First-principles data

Mg2MnWO6 in P-1, element: O by r2SCAN+U -> energy of a vacancy of O in a face 4.70 eV
Cu23SnO24 in P-1 by r2SCAN+U -> shear modulus 37 GPa, Young's modulus 101 GPa
ScTi4N6 in Cmcm, dilute Ni solute by r2SCAN meta-GGA -> heat of solution of Ni on Sc's site 1.01 eV, heat of solution of Ni on Sc's site at saturation 1.01 eV, change of volume by one atom of Ni on Sc's site -0.2 Å³
NbFeB3 in Cmcm, (131) surface by r2SCAN meta-GGA (remark: on (131), O next to Nb, H to B and Fe) -> energy of H2O's fragments side by side in r2SCAN -0.87 eV
Ta3NbCo2 in Fmm2, (131) surface by the study of adsorption in HSE06+D4 (starting from r2SCAN's structures) (remark: on one of two sides that nearly tie) -> adsorption energy of H by HSE06+D4 -1.28 eV, adsorption energy of CH3 by HSE06+D4 -0.57 eV, adsorption energy of H less that of CH3 by HSE06+D4 -0.71 eV
LiLaAgTe4 in P4/nmm by r2SCAN+rVV10 -> density 6.36 g/cm³, energy above competing phases 38 meV/atom, cohesive energy 3.67 eV/atom, states at Fermi level 0.24 per eV per atom
Cu7Zn4Ge in P-1 by r2SCAN+rVV10 (remark: 72% if the elements aren't told apart) -> share of the equilibrium shape on its main form of face 20 %
Ac5C2Br9 in P-1 by r2SCAN meta-GGA -> volume 30.9 Å³ per atom
MgCd2Se2S in Cmc21 by r2SCAN meta-GGA -> shear modulus 16 GPa, Young's modulus 45 GPa
Ba3Er2O5Cl2 in I4/mmm, (001) surface by r2SCAN meta-GGA (remark: 4f levels left out) -> semilocal electron affinity 1.52 eV, semilocal ionisation energy 5.75 eV
Ti3CuO in Cmcm by r2SCAN meta-GGA -> volume 13.0 Å³ per atom
Ca2AlNbO6 in Fm-3m by HSE06 hybrid DFT -> theoretical least direct gap 4.53 eV
Al2SeO6 in Pnnm, (100) surface by r2SCAN meta-GGA -> surface energy 1.24 J/m²
Rb3SmP2S8 in P2_1 by r2SCAN+rVV10 -> density 3.25 g/cm³, energy above competing phases -47 meV/atom
HfTa2W3N3 in Pmmn by r2SCAN meta-GGA -> net magnetic moment 0.00 μB per atom
SmAuCd in P-62m, (30-32) surface by r2SCAN meta-GGA -> work function 3.47 eV
Al4SnO7 in Pmn2_1 by HSE06 hybrid DFT -> net magnetic moment 0.00 μB per atom
Ag2Al2Te3Se in C2 by HSE06 with spin-orbit coupling where it matters, at 300 K -> density-of-states mass of the holes in HSE06 0.50 mₑ
VCo in Pm-3m by r2SCAN meta-GGA -> bulk modulus 211 GPa
natroxalate (Na2C2O4) by r2SCAN+rVV10 -> formation energy -1.68 eV per atom [experimental value: formation enthalpy = -1323 kJ/mol (powder, 298.15 K, solution calorimetry)]
Mo2GaC MAX phase, (10-10) surface by r2SCAN meta-GGA -> surface energy 1.69 J/m²
ScB3O6 in C2, (11-1) surface by r2SCAN meta-GGA -> surface energy 0.75 J/m²
V5CAs3 in P6_3/mcm by r2SCAN meta-GGA -> largest atomic moment 0.93 μB, magnetisation 0.00 T, size of the spin polarisation at Fermi level 0.00 %, lead of parallel spins over the best other order -16 meV per magnetic atom
Hf2Zn in I4/mmm, (001) surface by r2SCAN meta-GGA -> adsorption energy of whole H2 in r2SCAN -0.43 eV
Hf4BN2 in Cmcm by GGA-PBEsol -> density 13.38 g/cm³, energy above competing phases 52 meV/atom, states at Fermi level 0.31 per eV per atom
Y2In in P6_3/mmc by r2SCAN meta-GGA -> density 5.70 g/cm³, energy above competing phases -3 meV/atom, cohesive energy 4.04 eV/atom, states at Fermi level 0.59 per eV per atom
Fe3B2 in P4/mbm by r2SCAN meta-GGA -> density 7.12 g/cm³, energy above competing phases -4 meV/atom, cohesive energy 5.52 eV/atom, states at Fermi level 0.43 per eV per atom
β-Ga2O3 in C2/m, Cu replacing Ga by the study of a defect (r2SCAN, along one configuration coordinate) -> width of the defect's emission band at half its height, at 300 K 0.57 eV, defect's Huang-Rhys factor 14.7
MnFeP2 in Pmc2_1, (110) surface by r2SCAN meta-GGA -> adsorption energy of H by r2SCAN 0.70 eV, adsorption energy of O by r2SCAN 0.55 eV, adsorption energy of H less that of O by r2SCAN 0.15 eV
MnCr2O4 in Fd-3m, (100) surface by r2SCAN+U -> ionization potential 4.89 eV
K3GaS3 in P2_1/c by HSE06 hybrid DFT -> net magnetic moment 0.00 μB per atom
CuHgGaTe3 in Cm by r2SCAN+rVV10 -> density 6.75 g/cm³, energy above competing phases 12 meV/atom, cohesive energy 2.81 eV/atom, states at Fermi level 0.00 per eV per atom